Computed values

Eu3 Mg4 Sr1 (space group P4/mmm, tetragonal) / GGA-PBEsol / stiffness matrix element C13: 19.73 GPa / stiffness matrix element C33: 33.53 GPa / stiffness matrix element C44: 27.86 GPa / maximum local spin moment: 6.950 μ_B / Poisson's ratio ν$_{H}$ in the Hill approximation: 0.233 / polycrystalline P-wave velocity: 3.291 km s⁻¹
InGa2Al3P6 (space group P3m1) / r2SCAN meta-GGA / stiffness matrix element C13: 39.48 GPa / stiffness matrix element C33: 185.0 GPa / stiffness matrix element C44: 39.47 GPa / Poisson's ratio ν$_{H}$ in the Hill approximation: 0.260 / empirically estimated Vickers hardness: 7.352 GPa / polycrystalline P-wave velocity: 6.644 km s⁻¹
Cu1 Pd2 Sn1 (space group P4/mmm, tetragonal) / GGA-PBEsol / stiffness matrix element C13: 145.4 GPa / stiffness matrix element C33: 220.0 GPa / stiffness matrix element C44: 66.27 GPa / Poisson's ratio ν$_{H}$ in the Hill approximation: 0.354 / polycrystalline P-wave velocity: 4.679 km s⁻¹ / polycrystalline transverse sound velocity: 2.223 km s⁻¹
Ga1 Mg3 N3 (space group P6$_{3}$/mmc, hexagonal) / r2SCAN meta-GGA / stiffness matrix element C13: 52.93 GPa / stiffness matrix element C33: 241.8 GPa / stiffness matrix element C44: 17.13 GPa / Poisson's ratio ν$_{H}$ in the Hill approximation: 0.362 / polycrystalline P-wave velocity: 6.701 km s⁻¹ / polycrystalline transverse sound velocity: 3.115 km s⁻¹
Na2 Se2 Sr1 (space group P$\bar{3}$m1, trigonal) / r2SCAN meta-GGA / stiffness matrix element C13: 21.73 GPa / stiffness matrix element C33: 54.98 GPa / stiffness matrix element C44: 23.37 GPa / Poisson's ratio ν$_{H}$ in the Hill approximation: 0.248 / polycrystalline P-wave velocity: 4.215 km s⁻¹ / polycrystalline transverse sound velocity: 2.440 km s⁻¹
Au1 Cr1 P1 Pt4 (space group P4/mmm, tetragonal) / r2SCAN meta-GGA / stiffness matrix element C13: 156.9 GPa / stiffness matrix element C33: 293.9 GPa / stiffness matrix element C44: 42.03 GPa / maximum local spin moment: 3.686 μ_B / Poisson's ratio ν$_{H}$ in the Hill approximation: 0.385 / polycrystalline P-wave velocity: 4.137 km s⁻¹
C1 Zr2 (space group P$\bar{3}$m1, trigonal) / GGA-PBEsol / stiffness matrix element C13: 49.00 GPa / stiffness matrix element C33: 212.9 GPa / stiffness matrix element C44: 20.11 GPa / Poisson's ratio ν$_{H}$ in the Hill approximation: 0.305
Ca1 Cu2 Ga1 (space group R$\bar{3}$m, rhombohedral), on the lattice of CaCu2Al / r2SCAN meta-GGA / stiffness matrix element C13: 14.47 GPa / stiffness matrix element C33: 86.10 GPa / stiffness matrix element C44: 14.35 GPa / Poisson's ratio ν$_{H}$ in the Hill approximation: 0.273 / polycrystalline P-wave velocity: 4.447 km s⁻¹ / polycrystalline transverse sound velocity: 2.487 km s⁻¹
At2 Zn1 (space group I$\bar{4}$2d, tetragonal) / HSE06 hybrid DFT / stiffness matrix element C13: 6.63 GPa / stiffness matrix element C33: 14.02 GPa / stiffness matrix element C44: 8.00 GPa / Poisson's ratio ν$_{H}$ in the Hill approximation: 0.204 / polycrystalline P-wave velocity: 1.430 km s⁻¹ / polycrystalline transverse sound velocity: 0.871 km s⁻¹
NaGaAsH (space group P63mc) / r2SCAN meta-GGA / stiffness matrix element C13: 17.08 GPa / stiffness matrix element C33: 43.76 GPa / stiffness matrix element C44: 21.00 GPa / Poisson's ratio ν$_{H}$ in the Hill approximation: 0.214 / polycrystalline P-wave velocity: 4.470 km s⁻¹ / polycrystalline transverse sound velocity: 2.696 km s⁻¹
Ca2LaTaO6 (space group R-3) / r2SCAN meta-GGA / stiffness matrix element C13: 75.16 GPa / stiffness matrix element C33: 198.2 GPa / stiffness matrix element C44: 59.28 GPa / Poisson's ratio ν$_{H}$ in the Hill approximation: 0.295 / polycrystalline P-wave velocity: 6.231 km s⁻¹ / polycrystalline transverse sound velocity: 3.362 km s⁻¹
TiCr2Ag9 (space group P4/mmm), on the lattice of TiCr2Pt9 / GGA-PBEsol / stiffness matrix element C13: 205.1 GPa / stiffness matrix element C33: 250.8 GPa / stiffness matrix element C44: 86.12 GPa / maximum local spin moment: 3.796 μ_B / Poisson's ratio ν$_{H}$ in the Hill approximation: 0.390 / polycrystalline P-wave velocity: 5.211 km s⁻¹
SrZnC2O6 (space group R-3) / GGA-PBEsol / stiffness matrix element C13: 65.52 GPa / stiffness matrix element C33: 98.68 GPa / stiffness matrix element C44: 30.94 GPa / Poisson's ratio ν$_{H}$ in the Hill approximation: 0.349 / polycrystalline P-wave velocity: 5.844 km s⁻¹ / polycrystalline transverse sound velocity: 2.813 km s⁻¹
Al1 Cr1 Mn1 (space group I4mm, tetragonal) / r2SCAN meta-GGA / stiffness matrix element C13: 147.1 GPa / stiffness matrix element C33: 325.2 GPa / stiffness matrix element C44: 153.9 GPa / Poisson's ratio ν$_{H}$ in the Hill approximation: 0.229 / polycrystalline P-wave velocity: 8.040 km s⁻¹ / polycrystalline transverse sound velocity: 4.768 km s⁻¹
Cu2 O6 Sc1 Ta1 (space group R3, rhombohedral) / GGA-PBEsol (remark: doubtful) / stiffness matrix element C13: 138.9 GPa / stiffness matrix element C33: 259.9 GPa / stiffness matrix element C44: 29.92 GPa / maximum local spin moment: 0.626 μ_B / Poisson's ratio ν$_{H}$ in the Hill approximation: 0.416 / polycrystalline P-wave velocity: 5.756 km s⁻¹
Ba1 Cl1 Se2 Y1 (space group P4/mmm, tetragonal) / GGA-PBEsol / stiffness matrix element C13: 14.29 GPa / stiffness matrix element C33: 122.3 GPa / stiffness matrix element C44: 12.95 GPa / Poisson's ratio ν$_{H}$ in the Hill approximation: 0.289 / polycrystalline P-wave velocity: 4.241 km s⁻¹ / polycrystalline transverse sound velocity: 2.310 km s⁻¹
Cs2 Na1 P1 (space group P6$_{3}$/mmc, hexagonal) / r2SCAN meta-GGA / stiffness matrix element C13: 8.50 GPa / stiffness matrix element C33: 7.24 GPa / stiffness matrix element C44: 9.52 GPa / Poisson's ratio ν$_{H}$ in the Hill approximation: 0.231 / polycrystalline P-wave velocity: 2.373 km s⁻¹ / polycrystalline transverse sound velocity: 1.404 km s⁻¹
L10 VIr (space group P4/mmm, tetragonal) / GGA-PBEsol / stiffness matrix element C13: 233.5 GPa / stiffness matrix element C33: 442.0 GPa / stiffness matrix element C44: 166.4 GPa / Poisson's ratio ν$_{H}$ in the Hill approximation: 0.304 / polycrystalline P-wave velocity: 5.676 km s⁻¹ / polycrystalline transverse sound velocity: 3.013 km s⁻¹
Co2 Pt5 Zr1 (space group I4/mmm, tetragonal) / r2SCAN meta-GGA / stiffness matrix element C13: 179.6 GPa / stiffness matrix element C33: 295.9 GPa / stiffness matrix element C44: 95.35 GPa / maximum local spin moment: 2.219 μ_B / Poisson's ratio ν$_{H}$ in the Hill approximation: 0.327 / polycrystalline P-wave velocity: 4.569 km s⁻¹
TiIr2Ga (space group I4/mmm) / GGA-PBEsol / stiffness matrix element C13: 195.0 GPa / stiffness matrix element C33: 372.6 GPa / stiffness matrix element C44: 119.3 GPa / Poisson's ratio ν$_{H}$ in the Hill approximation: 0.306 / polycrystalline P-wave velocity: 5.248 km s⁻¹ / polycrystalline transverse sound velocity: 2.773 km s⁻¹
Ag3NbSe3Te (space group R3m) / GGA-PBEsol / stiffness matrix element C13: 19.26 GPa / stiffness matrix element C33: 32.46 GPa / stiffness matrix element C44: 16.36 GPa / optical transition energy (median): 3.927 eV / Poisson's ratio ν$_{H}$ in the Hill approximation: 0.290 / polycrystalline P-wave velocity: 2.734 km s⁻¹
NiAs-type IrSn / r2SCAN meta-GGA / stiffness matrix element C13: 135.4 GPa / stiffness matrix element C33: 310.2 GPa / stiffness matrix element C44: 106.1 GPa / Poisson's ratio ν$_{H}$ in the Hill approximation: 0.339 / polycrystalline P-wave velocity: 4.383 km s⁻¹ / polycrystalline transverse sound velocity: 2.163 km s⁻¹
Pt3 S3 Se5 V1 (space group P3m1, trigonal) / rVV10 / stiffness matrix element C13: 30.76 GPa / stiffness matrix element C33: 39.19 GPa / stiffness matrix element C44: 21.25 GPa / maximum local spin moment: 1.363 μ_B / Poisson's ratio ν$_{H}$ in the Hill approximation: 0.277
Ta1 Te2 (space group R3m, rhombohedral), at 6 GPa / HSE06+D3(BJ) / stiffness matrix element C13: 42.42 GPa / stiffness matrix element C33: 188.2 GPa / stiffness matrix element C44: 54.41 GPa / Poisson's ratio ν$_{H}$ in the Hill approximation: 0.238
alpha-Co (space group P6$_{3}$/mmc, hexagonal) / r2SCAN meta-GGA / stiffness matrix element C13: 123.2 GPa / stiffness matrix element C33: 393.5 GPa / stiffness matrix element C44: 85.20 GPa / maximum local spin moment: 1.816 μ_B / Poisson's ratio ν$_{H}$ in the Hill approximation: 0.338 / polycrystalline P-wave velocity: 5.961 km s⁻¹; vs expt.: C13 103 GPa (hcp), C33 358 GPa (hexagonal, single crystal, 298 K, adiabatic), C44 75.5 GPa (single crystal, 300 K), ordered moment 1.71 μB (powder, for Co), Poisson's ratio 0.31 (hexagonal), longitudinal speed of sound 5730 m/s (hcp, 293 K)
Hf2 Re1 Rh1 (space group P4/mmm, tetragonal), on the lattice of Hf2MnRh / GGA-PBEsol / stiffness matrix element C13: 189.7 GPa / stiffness matrix element C33: 425.7 GPa / stiffness matrix element C44: 101.9 GPa / Poisson's ratio ν$_{H}$ in the Hill approximation: 0.323 / polycrystalline P-wave velocity: 5.002 km s⁻¹ / polycrystalline transverse sound velocity: 2.558 km s⁻¹
TaS (space group I41md) / GGA-PBEsol / stiffness matrix element C13: 155.9 GPa / stiffness matrix element C33: 298.3 GPa / stiffness matrix element C44: 109.2 GPa / Poisson's ratio ν$_{H}$ in the Hill approximation: 0.294 / polycrystalline P-wave velocity: 5.508 km s⁻¹ / polycrystalline transverse sound velocity: 2.976 km s⁻¹
Co7 V1 (space group P$\bar{6}$m2, hexagonal) / GGA-PBEsol (remark: doubtful) / stiffness matrix element C13: 133.4 GPa / stiffness matrix element C33: 476.1 GPa / stiffness matrix element C44: 113.6 GPa / maximum local spin moment: 1.489 μ_B / Poisson's ratio ν$_{H}$ in the Hill approximation: 0.283 / polycrystalline P-wave velocity: 6.680 km s⁻¹
Sc2Cu (space group I4/mmm) / GGA-PBEsol / stiffness matrix element C13: 55.52 GPa / stiffness matrix element C33: 107.0 GPa / stiffness matrix element C44: 42.34 GPa / Poisson's ratio ν$_{H}$ in the Hill approximation: 0.295 / polycrystalline P-wave velocity: 5.233 km s⁻¹ / polycrystalline transverse sound velocity: 2.820 km s⁻¹
La1 Mg2 O6 Ta1 (space group R3, rhombohedral) / r2SCAN meta-GGA / stiffness matrix element C13: 69.47 GPa / stiffness matrix element C33: 201.0 GPa / stiffness matrix element C44: 59.77 GPa / Poisson's ratio ν$_{H}$ in the Hill approximation: 0.281 / polycrystalline P-wave velocity: 5.883 km s⁻¹ / polycrystalline transverse sound velocity: 3.249 km s⁻¹
As1 K1 Mn1 (space group P4/nmm, tetragonal), at 4.5 GPa / GGA-PBEsol / stiffness matrix element C13: 29.83 GPa / stiffness matrix element C33: 49.75 GPa / stiffness matrix element C44: 15.73 GPa / maximum local spin moment: 1.596 μ_B / Poisson's ratio ν$_{H}$ in the Hill approximation: 0.299 / polycrystalline P-wave velocity: 4.028 km s⁻¹
O6 Sr1 Te1 Zr1 (space group P312, trigonal) / N12 / stiffness matrix element C13: 49.40 GPa / stiffness matrix element C33: 93.75 GPa / stiffness matrix element C44: 36.65 GPa / Poisson's ratio ν$_{H}$ in the Hill approximation: 0.298 / polycrystalline P-wave velocity: 5.448 km s⁻¹ / polycrystalline transverse sound velocity: 2.923 km s⁻¹